Computed values

PBEsol gives the (11-20) face of rhombohedral In2CS (R3m) (7.6-Å-thick slab) a surface formation energy of 0.87 J/m^2.

LDA predicts that a thin film exposing the (100) face of InBi (~12 Å thick, outermost Bi replaced by P) has a vacuum work function of 4.51 eV.

PBEsol gives monoclinic Zr2Nb3SiCN3 (Cm) a mean C–neighbor distance (6 nearest neighbors) of 2.373 Å and a mean Si–neighbor distance (6 nearest neighbors) of 2.688 Å.

r2SCAN predicts that Mo substituting for As in LuAsO4 (I41/amd) (1 in 8) has a net magnetic moment of the simulation cell (spin only) of 1 μB and a largest local magnetic moment (spin contribution) of 0.422 μB.

PBE predicts that Mo substituting for Ta in Ta (Im-3m) (1 in 32) has a DOS near EF (about ±0.4 eV) of 1.217 states/eV per atom.

PBEsol predicts that tetragonal Ba2ZrTiO6 (P4/mmm) has an enthalpy of formation of -3.30 eV atom⁻¹.

PBE gives 2H-LiNbS2 (P63/mmc) an a of 3.370 Å, a c lattice constant of 12.94 Å, a crystallographic density Dx of 4.277 g/cm³, an average nearest-neighbour interatomic distance of 2.516 Å and a shortest interatomic distance d_min of 2.502 Å. When it is measured, a = 3.331, c = 12.9 Å (diffraction).

HSE06@PBE predicts that a free-standing 2D crystal of hexagonal PbBr2 (P63mc) (layer count 1) has an E_vac − E_VBM of 7.62 eV.

LDA predicts that Pt3Se4Te2 (P3m1) has a DOS near EF (about ±0.2 eV) of 0.341 states/eV per atom.

LDA gives orthorhombic Hg2Zn3SeTe4 (Imm2) (remark: without LO-TO splitting) a highest Γ-point phonon frequency of 199 cm-1.

r²SCAN+D3(BJ) predicts that monoclinic BiBr3 (C2/m) (remark: doubtful) has an orientationally averaged effective hole mass (harmonic average) of 2.791 m0.

LDA gives ZnSiTe3 (R3m) a theoretical band gap of 0.00 eV.

PBE predicts that a Zr atom occupying a Hf lattice site (Zr_{Hf}) in tetragonal HfNbC2 (P4/mmm) (on 1 of 8 sublattice sites) has a DOS near EF (about ±0.4 eV) of 0.279 states/eV per atom.

PET-OMat-S+D3(BJ) (machine-learned potential) predicts that the (001) surface of SnS2 (Fd-3m) (10.4 Å film) has a surface formation energy of 0.53 J/m^2.

PBEsol gives orthorhombic RuGeO4 (Cmmm) a bulk modulus of 243 GPa.

LDA predicts that the (11-20) surface of rhombohedral Bi (R-3m) (6.9 Å film) (remark: doubtful: it includes the strain energy of another functional's geometry) has a surface formation energy of 0.57 J/m^2. Experiment gives Bi (phase not stated) a mean surface energy of 0.55 J/m² (523 K).

PBE+D3(BJ) gives a sheet of BiSbSeTe2 (C2/m) (1 layer) an enthalpy of formation of -0.16 eV atom⁻¹.

revTPSS predicts that a neutral C-site vacancy (V_{C}) (next to 4 Si) in tetragonal HfSi4C5 (I-4) (40-atom host supercell, chemical potentials taken from the elemental phases) (remark: doubtful: it includes the strain energy of another functional's geometry) has a formation enthalpy of 3.67 eV.

PBEsol predicts that Si2Sb3AsO14 (P3) has a conduction-band effective mass of 0.45 m0.

PBEsol predicts that the (110) surface of NbP (I41md) (3.5 Å film) has a vacuum work function of 4.35 eV.

LDA gives the (110) face of tetragonal ZrAlC2 (P4/mmm) (9.1-Å-thick slab) a DOS near EF (about ±0.2 eV) of 0.594 states/eV per atom.

PBE+D3(BJ) gives a free-standing 2D crystal of SbGaSe2Te (remark: doubtful) an E_vac − E_VBM of 4.36 eV.

PBE gives the (100) face of tetragonal Ag2CuAl (I-4m2) (5.7-Å-thick slab) (remark: doubtful: it includes the strain energy of another functional's geometry) a surface formation energy of 1.07 J/m^2.

PBE+D3(BJ) gives a Ga atom occupying a Si lattice site (Ga_{Si}) in orthorhombic Hg2SiO4 (Fddd) (on 1 of 4 sublattice sites) a theoretical widest band gap in the vicinity of the Fermi level of 0.949 eV and a theoretical electronic gap between occupied and empty levels of 0.000 eV.